First-principles data

[r²SCAN] Al2CNSc6 [Fm-3m, no. 225], +1.2% uniaxial strain along [111]: lattice parameter along the a axis = 8.927 angstrom, mass density = 3.266 g/cm3, mean NN distance = 2.409 angstrom, distance from scandium to the closest atom in its first coordination shell = 2.224 angstrom, first-shell Sc bond distance (max.) = 2.240 angstrom, mean transverse normal strain = -0.206 %
[HSE06+D3] I6LuSb [C2, no. 5]: lattice parameter along the a axis = 7.522 angstrom, lattice parameter b = 13.03 angstrom, unit-cell parameter c = 7.581 angstrom, mass density = 5.000 g/cm3, mean NN distance = 2.987 angstrom, conventional-cell β = 108.9 deg
[r²SCAN] Cu2HgSe2SnTe2 [C2, no. 5]: lattice parameter along the a axis = 13.32 angstrom, lattice parameter b = 6.064 angstrom, unit-cell parameter c = 6.054 angstrom, mass density = 6.515 g/cm3, mean NN distance = 2.522 angstrom, conventional-cell β = 116.4 deg
[r²SCAN+D3(BJ)] BiRhBr6 [C2]: lattice parameter along the a axis = 6.813 angstrom, lattice parameter b = 11.82 angstrom, unit-cell parameter c = 6.576 angstrom, mass density = 5.278 g/cm3, mean NN distance = 2.548 angstrom, conventional-cell β = 109.9 deg
[r²SCAN] ordered AlSnSe1.5S0.5 [Fmm2, no. 42]: lattice parameter along the a axis = 6.205 angstrom, lattice parameter b = 11.16 angstrom, unit-cell parameter c = 11.91 angstrom, mass density = 4.514 g/cm3, mean NN distance = 2.510 angstrom, average bond length from Sn to its 6 closest atoms = 3.091 angstrom
[r²SCAN] AlNbV [Imma, no. 74]: lattice parameter along the a axis = 4.910 angstrom, lattice parameter b = 5.154 angstrom, unit-cell parameter c = 7.381 angstrom, mass density = 6.075 g/cm3, mean NN distance = 2.649 angstrom, average bond length from V to its 6 closest atoms = 2.527 angstrom
[r²SCAN] In4AsBi3 [P-43m]: lattice parameter along the a axis = 6.594 angstrom, mass density = 6.723 g/cm3, mean NN distance = 2.786 angstrom
[r²SCAN] tetragonal zircon BiVO4 [I41/amd], +1.6% biaxial strain in the (001) plane: lattice parameter along the a axis = 7.420 angstrom, unit-cell parameter c = 6.380 angstrom, mass density = 6.124 g/cm3, mean NN distance = 1.836 angstrom, distance from bismuth to the closest atom in its first coordination shell = 2.434 angstrom, first-shell Bi bond distance (max.) = 2.491 angstrom [experiment: unstrained BiVO4 (dreyerite, I41/amd): density 6.25 g/cm³ (X-ray); unstrained BiVO4 (zircon, I41/amd): a = 7.3, c = 6.457 Å]
[GGA-PBEsol] Au2AgZn [C2/m]: lattice parameter along the a axis = 9.421 angstrom, lattice parameter b = 3.610 angstrom, unit-cell parameter c = 4.244 angstrom, mass density = 14.57 g/cm3, mean NN distance = 2.691 angstrom, conventional-cell β = 116.4 deg
[HSE] RbKZn2P2 [P-3m1]: lattice parameter along the a axis = 4.102 angstrom, unit-cell parameter c = 10.56 angstrom, mass density = 3.424 g/cm3, mean NN distance = 2.760 angstrom
[r²SCAN] rutile GeO2 [P42/mnm]: lattice parameter along the a axis = 4.414 angstrom, unit-cell parameter c = 2.878 angstrom, mass density = 6.197 g/cm3, mean NN distance = 1.881 angstrom, distance from germanium to the closest atom in its first coordination shell = 1.881 angstrom, first-shell Ge bond distance (max.) = 1.909 angstrom [experiment: a = 4.395, c = 2.852 Å (argutite (tetragonal)), density 6.279 g/cm³ (rutile structure, 298 K)]
[r²SCAN+rVV10] F2LiMn3S4 [P-3m1, no. 164], +2% uniaxial strain along [11-20]: lattice parameter along the a axis = 3.392 angstrom, unit-cell parameter c = 15.75 angstrom, mass density = 3.528 g/cm3, mean NN distance = 2.299 angstrom, distance from sulfur to the closest atom in its first coordination shell = 2.341 angstrom, first-shell S bond distance (max.) = 2.588 angstrom
[r²SCAN] GaRhRuZr [F-43m, no. 216]: lattice parameter along the a axis = 6.265 angstrom, mass density = 9.859 g/cm3, mean NN distance = 2.713 angstrom
[GGA-PBEsol] AlAsIn2P2 [P-3m1, no. 164]: lattice parameter along the a axis = 3.780 angstrom, unit-cell parameter c = 9.477 angstrom, mass density = 5.572 g/cm3, mean NN distance = 2.656 angstrom
[r²SCAN] ordered Hf0.75Ti0.25P [P3m1, no. 156], at 5 GPa: lattice parameter along the a axis = 3.586 angstrom, unit-cell parameter c = 12.08 angstrom, mass density = 8.727 g/cm3, mean NN distance = 2.523 angstrom, distance from titanium to the closest atom in its first coordination shell = 2.426 angstrom, first-shell Ti bond distance (max.) = 2.572 angstrom
[r²SCAN] AcNaSe2Sr2Te2 [P2/m, no. 10], +2% uniaxial strain along [010]: lattice parameter along the a axis = 7.929 angstrom, lattice parameter b = 4.646 angstrom, unit-cell parameter c = 7.971 angstrom, mass density = 5.087 g/cm3, mean NN distance = 3.196 angstrom, distance from selenium to the closest atom in its first coordination shell = 3.190 angstrom
[rVV10] P2SSe2 [C2/m, no. 12]: lattice parameter along the a axis = 13.55 angstrom, lattice parameter b = 3.595 angstrom, unit-cell parameter c = 9.402 angstrom, mass density = 3.669 g/cm3, mean NN distance = 2.298 angstrom, conventional-cell β = 95.39 deg
[r²SCAN] MoSi8TaW2 [Pmmm, no. 47]: lattice parameter along the a axis = 3.217 angstrom, lattice parameter b = 6.449 angstrom, unit-cell parameter c = 7.898 angstrom, mass density = 8.810 g/cm3, mean NN distance = 2.613 angstrom
[r²SCAN] ordered Mg0.75Zn0.25O [P3m1, no. 156], +1% uniaxial strain along [0001]: lattice parameter along the a axis = 3.231 angstrom, unit-cell parameter c = 10.51 angstrom, mass density = 3.534 g/cm3, mean NN distance = 1.973 angstrom, distance from oxygen to the closest atom in its first coordination shell = 1.963 angstrom, first-shell O bond distance (max.) = 1.989 angstrom
[HSE06+D3] At2Cd [P42/nmc, no. 137]: lattice parameter along the a axis = 4.502 angstrom, unit-cell parameter c = 13.41 angstrom, mass density = 6.505 g/cm3, mean NN distance = 2.895 angstrom, average bond length from Cd to its 4 closest atoms = 2.895 angstrom
[r²SCAN] La2O2Sb [I4/mmm, no. 139]: lattice parameter along the a axis = 4.053 angstrom, unit-cell parameter c = 14.03 angstrom, mass density = 6.218 g/cm3, mean NN distance = 2.628 angstrom, average bond length from Sb to its 20 closest atoms = 3.896 angstrom [experiment: a = 4.067, c = 13.705 Å (anti-ThCr2Si2 type tetragonal, powder)]
[HSE] As3Ga2In4P3 [P3m1, no. 156], at 4 GPa: lattice parameter along the a axis = 4.068 angstrom, unit-cell parameter c = 20.04 angstrom, mass density = 5.298 g/cm3, mean NN distance = 2.449 angstrom, distance from indium to the closest atom in its first coordination shell = 2.500 angstrom, first-shell In bond distance (max.) = 2.591 angstrom
[r²SCAN] InSc2Se [R-3m, no. 166]: lattice parameter along the a axis = 3.688 angstrom, unit-cell parameter c = 22.82 angstrom, mass density = 5.258 g/cm3, mean NN distance = 2.776 angstrom
[r²SCAN] CsNaS2Zn [C2/c, no. 15]: lattice parameter along the a axis = 7.696 angstrom, lattice parameter b = 12.29 angstrom, unit-cell parameter c = 6.380 angstrom, mass density = 3.601 g/cm3, mean NN distance = 2.664 angstrom, conventional-cell β = 119.2 deg
[r²SCAN] InAl4N5 [I-4]: lattice parameter along the a axis = 7.079 angstrom, unit-cell parameter c = 4.500 angstrom, mass density = 4.311 g/cm3, mean NN distance = 1.916 angstrom
[r²SCAN] AlIrTiZn [F-43m, no. 216], -1% uniaxial strain along [111]: lattice parameter along the a axis = 6.109 angstrom, mass density = 9.688 g/cm3, mean NN distance = 2.619 angstrom, distance from aluminum to the closest atom in its first coordination shell = 2.617 angstrom, first-shell Al bond distance (max.) = 2.654 angstrom, mean transverse normal strain = 0.230 %
[r²SCAN+D3(BJ)] TiSe3 [P21/m]: lattice parameter along the a axis = 5.312 angstrom, lattice parameter b = 3.546 angstrom, unit-cell parameter c = 9.247 angstrom, mass density = 5.480 g/cm3, mean NN distance = 2.452 angstrom, conventional-cell β = 97.69 deg
[rVV10] FNO [P212121, no. 19], at 4.5 GPa: lattice parameter along the a axis = 4.101 angstrom, lattice parameter b = 3.426 angstrom, unit-cell parameter c = 9.420 angstrom, mass density = 2.459 g/cm3, volumetric strain = -18.38 % [experiment: FNO (solid) at ambient pressure: density 1.719 g/cm³]
[r²SCAN] K2NaIrH6 [Fm-3m]: lattice parameter along the a axis = 8.020 angstrom, mass density = 3.855 g/cm3, mean NN distance = 1.981 angstrom, average bond length from K to its 12 closest atoms = 2.854 angstrom
[r²SCAN] I6LaNa2Tl [R3, no. 146], at 2 GPa: lattice parameter along the a axis = 7.900 angstrom, unit-cell parameter c = 21.56 angstrom, mass density = 4.920 g/cm3, mean NN distance = 3.097 angstrom, distance from sodium to the closest atom in its first coordination shell = 3.057 angstrom, first-shell Na bond distance (max.) = 3.149 angstrom
[HSE] Al2BiLaO6 [Imm2, no. 44]: lattice parameter along the a axis = 5.365 angstrom, lattice parameter b = 7.522 angstrom, unit-cell parameter c = 5.417 angstrom, mass density = 7.564 g/cm3, mean NN distance = 1.976 angstrom, distance from bismuth to the closest atom in its first coordination shell = 2.342 angstrom
[r²SCAN] Zr6InAl [Pm-3]: lattice parameter along the a axis = 5.594 angstrom, mass density = 6.536 g/cm3, mean NN distance = 2.858 angstrom